Computed values

Task: estimate the r2SCAN+rVV10 result for CaHf2N3 in Immm.
Answer: magnetic moment 0.00 μB per atom

Q: What does r2SCAN give for Zn2TiGeN4 in I-4?
A: The volume is 11.7 Å³ per atom.

Q: What does r2SCAN give for Er4Lu3Pd4 in I4/mmm?
A: The shear modulus is 34 GPa and the Young's modulus is 89 GPa.

Q: What does r2SCAN give for Ni3Ga2Al in P1?
A: The magnetic moment is 0.00 μB per atom.

Task: estimate the r2SCAN result for Cu2Ta2W2O11Te2 in I4/mmm.
Answer: bulk modulus 70 GPa

Q: What does r2SCAN+rVV10 give for InSbO4 (indium antimonate) in I4_1md?
A: The bulk modulus is 193 GPa.

Task: estimate the r2SCAN result for In9Ga4BiP12 in R3.
Answer: density 4.88 g/cm³, energy above competing phases 31 meV/atom and cohesive energy 3.29 eV/atom

Q: What does r2SCAN give for Hf3C in R-3m?
A: The bulk modulus is 139 GPa.

Q: What does r2SCAN give for LaUPt2 in Pmmn?
A: The volume is 24.2 Å³ per atom.

Task: estimate the HSE06 result for Ag16Cd7Mn2Sn7Te24S6I2 in Cm.
Answer: calculated band gap 0.54 eV

Task: estimate the r2SCAN+rVV10 result for SrGa2S4 (strontium gallium sulfide) in Fddd.
Answer: magnetic moment 0.00 μB per atom

Task: estimate the r2SCAN+rVV10 result for Gd4IrTe3(0 0 1) surface in P2_1/m.
Answer: surface energy 0.48 J/m²

Task: estimate the a search for hops corrected in HSE06 (with a learned potential, which alone relaxed some or all structures) result for PrAcAl2O6 in R32 (ion: H, by: interstitial, directions: 3) (remark: here with no correction for the supercell's size).
Answer: migration barrier for interstitial H in all three directions, by HSE06 0.27 eV

Task: estimate the r2SCAN+rVV10, against HSE06's band edges result for a Li_Mg center in MgHgO2 in R-3m.
Answer: dopant acceptor level above the valence-band top 0.74 eV and defect's deepest level, from the nearer band edge 0.74 eV

Task: estimate the r2SCAN result for Bi13O20 in R3.
Answer: shear modulus 33 GPa and Young's modulus 82 GPa

Q: What does HSE06 give for Cd3SeS2 in Immm?
A: The calculated band gap is 0.70 eV.

Q: What does GW (G0W0 from r2SCAN) give for MgAl6SiAs8 in P-42_1m (start: r²SCAN)?
A: The calculated band gap is 2.38 eV.

Task: estimate the r2SCAN result for BaSr2La9Cu6N12 in Amm2.
Answer: volume 17.8 Å³ per atom

Q: What does r2SCAN give for a dilute Cu solute in TaNb3N4 in P-6m2?
A: The heat of solution of Cu is 2.53 eV, the heat of solution of Cu at saturation is 2.53 eV and the change of volume by one atom of Cu is -2.3 Å³.

Task: estimate the r2SCAN+rVV10 result for BeSnF4 in Pnma.
Answer: density 4.14 g/cm³, energy above competing phases 6 meV/atom and cohesive energy 4.80 eV/atom

Task: estimate the r2SCAN result for InNbO3 in Pm-3m.
Answer: density 6.44 g/cm³, cohesive energy 5.62 eV/atom and states at Fermi level 0.29 per eV per atom

Q: What does r2SCAN+rVV10 give for Cs3InSb2 in Ibam?
A: The magnetic moment is 0.00 μB per atom.

Q: What does r2SCAN give for Co4Ni5 in I4/mmm?
A: The magnetic moment is 1.21 μB per atom.

Task: estimate the r2SCAN result for LuIr3Sn2 in P6mm.
Answer: density 13.77 g/cm³, cohesive energy 5.85 eV/atom and states at Fermi level 0.29 per eV per atom

Task: estimate the r2SCAN+rVV10 result for PdGe4O4 in F-43m.
Answer: volume 23.7 Å³ per atom

Task: estimate the r2SCAN result for Mn2P (dimanganese phosphide) in Pnma.
Answer: volume 12.0 Å³ per atom
Measurements on Mn2P (P-62m) find a volume of 12.26 Å³/atom (diffraction).

Q: What does r2SCAN give for Ir4GaB3 in Pmmm?
A: The formation energy is -0.08 eV per atom.

Task: estimate the HSE06 result for Ag2Ta4O11 in R-3c.
Answer: formation energy -2.46 eV per atom

Task: estimate the r2SCAN result for PtSbAs in Pnma.
Answer: formation energy -0.41 eV per atom

Q: What does r2SCAN+U give for Zn3V2O8 in Cmce?
A: The bulk modulus is 131 GPa.
Experimentally, Zn3V2O8 (Cmce) has a bulk modulus of 120 GPa (kagome staircase, orthorhombic, XRD under pressure).

Task: estimate the r2SCAN result for Cu6HfWTe4Se4 in F-43m.
Answer: density 6.63 g/cm³, energy above competing phases 46 meV/atom and cohesive energy 3.97 eV/atom

Task: estimate the r2SCAN result for MnFeRh2(1 1 0) surface in Fm-3m.
Answer: surface energy 2.22 J/m²